Within HSE06, a sheet of MoSeTe (two layers, parallel, Se over Te) is found to have a theoretical lowest direct band-gap energy E_dir of 1.319 eV. In experiments on MoSeS (P3m1), the band gap is 1.96 eV (film, 1 layer, 13 K, scanning tunnelling spectroscopy). monoclinic MoSeS in Pm (superlattice with 1/1 periodicity) was studied in HSE06@PBE, where its theoretical band-gap energy equals 1.16 eV.